Simulation summary

beta-AgI [P63mc]
functional: DFT (r2SCAN)
bulk modulus: 29 GPa
experiment: bulk modulus = 24 GPa (β)

LuHf3C4 [Cmmm], (201) surface
functional: DFT (r2SCAN)
surface energy: 1.79 J/m²

AlV3O6F2 [Cm]
functional: r2SCAN+U
bulk modulus: 157 GPa

AuGeSiP₃ [Cc]
functional: r2SCAN+rVV10
bulk modulus: 96 GPa

ZrPt₃ [P6₃/mmc]
functional: HSE06, intrinsic part, bands filled at 300 K
spin Hall conductivity in HSE06: 166 ħ/e S/cm
spin Hall conductivity in HSE06 with the spin along its own flow: 42 ħ/e S/cm

TlPdTe [Pnma]
functional: DFT (r2SCAN)
shear modulus: 7 GPa
Young's modulus: 19 GPa

Ru₆Ag₆ZnAlGe₂Si₂ [P4mm]
functional: DFT (PBEsol)
formation energy: -0.28 eV per atom

CuPtO₂ [Pmna]
functional: r2SCAN+U
volume: 11.8 Å³ per atom

Mg₄NiO₅ [R3̄m], temperature: 300
functional: DFT (PBEsol)
share of the heat-carrying phonons' scattering that is by four-phonon collisions at 300 K by the Boltzmann equation in PBEsol: 9.0 %
free path beyond which half of the heat is carried at 300 K by the Boltzmann equation in PBEsol: 15.5 nm

HfB₂O₅ [P2₁/c], temperature: 300
functional: DFT (r2SCAN)
lattice thermal conductivity in its best direction at 300 K by the Boltzmann equation in r2SCAN: 15.79 W/(m K)
mean lattice thermal conductivity with one isotope of each element at 300 K by the Boltzmann equation in r2SCAN: 13.27 W/(m K)
share of the heat-carrying phonons' scattering that is by four-phonon collisions at 300 K by the Boltzmann equation in r2SCAN: 2.3 %
free path beyond which half of the heat is carried at 300 K by the Boltzmann equation in r2SCAN: 133.4 nm
lattice thermal conductivity along a at 300 K by the Boltzmann equation in r2SCAN: 14.00 W/(m K)
lattice thermal conductivity along b at 300 K by the Boltzmann equation in r2SCAN: 11.83 W/(m K)

RbAg₃Au₂ [P6/mmm]
functional: DFT (r2SCAN)
formation energy: -0.11 eV per atom

KNbMo₂Si₆N₁₂ [P6̄2m]
functional: DFT (r2SCAN)
formation energy: -1.16 eV per atom

Sr₂AgSb [Fm3̄m]
functional: r2SCAN+rVV10
shear modulus: 25 GPa
Young's modulus: 62 GPa

MgGeTe2 [P3m1]
functional: r2SCANh
calculated least direct gap: 2.29 eV
density: 4.72 g/cm³

YSnSe₃ [Imm2]
functional: DFT (r2SCAN)
density: 5.11 g/cm³
energy above competing phases: 126 meV/atom
cohesive energy: 4.18 eV/atom
states at Fermi level: 0.58 per eV per atom

2H-MoS₂
functional: r2SCAN+rVV10
volume: 18.1 Å³ per atom
experiment: volume = 17.86 Å³/atom (diffraction)

Mg₈Ni₃Mn₂O₁₃ [P1]
functional: r2SCAN+U
formation energy: -2.46 eV per atom

TlBa₆Zr₆TaO₂₁ [R3̄]
functional: DFT (r2SCAN)
formation energy: -3.44 eV per atom

MnFe [Pm3̄m]
functional: DFT (r2SCAN)
formation energy: 0.13 eV per atom

TaAlSi(113) surface [Fdd2]
functional: DFT (r2SCAN)
surface energy: 2.16 J/m²

Bi₄Si₃O₁₂ [I4̄3d]
functional: r2SCAN+rVV10
shear modulus: 58 GPa
Young's modulus: 137 GPa

NbBeB [P63/mmc]
functional: DFT (r2SCAN)
net magnetic moment: 0.00 μB per atom

Pb2O3 [P21/c]
functional: Boltzmann equation in r2SCAN
share of the lattice thermal conductivity that is tunnelling between modes at 300 K by the Boltzmann equation in r2SCAN: 19.19 %
ratio of the lattice thermal conductivity in r2SCAN at 300 K in the best direction to that in the worst: 1.2
lattice thermal conductivity in r2SCAN at 300 K in the worst direction: 1.75 W/(m K)
mean width of the phonons, as a share of their frequency, in r2SCAN at 300 K: 3.6 %
mean lattice thermal conductivity at 300 K by the Boltzmann equation in r2SCAN: 1.99 W/(m K)

LaMoO₃ [Pnma], temperature: 300
functional: Boltzmann equation in r2SCAN+U
mean width of the phonons, as a share of their frequency, in r2SCAN+U at 300 K: 2.2 %
share of the lattice thermal conductivity that is tunnelling between modes at 300 K by the Boltzmann equation in r2SCAN+U: 7.00 %

Cu2(BF4)F3 [P-1]
functional: r2SCAN+U+rVV10
largest atomic moment: 0.79 μB
magnetisation: 0.00 T
lead of parallel spins over the best other order: -17 meV per magnetic atom

CaPtSi(100) surface [P2₁3]
functional: DFT (r2SCAN)
work function: 3.60 eV

BaC₂O₅ [Pc]
functional: hybrid DFT (HSE06)
static dielectric constant: 6.8

TeO₂(001) surface [P2₁2₁2₁]
functional: r2SCAN+D4
surface energy: 0.55 J/m²

Mg₂PtSi [P6₃/mmc]
functional: HSE06+D3
calculated band gap: 0.00 eV

MgNiRhAl₅ [P31m]
functional: DFT (r2SCAN)
density: 4.45 g/cm³
energy above competing phases: 51 meV/atom
cohesive energy: 4.23 eV/atom
states at Fermi level: 0.19 per eV per atom

CuSi₂P₃ [Cc]
functional: DFT (r2SCAN)
bulk modulus: 105 GPa

LuScSbTe [Pmma]
functional: DFT (r2SCAN)
bulk modulus: 68 GPa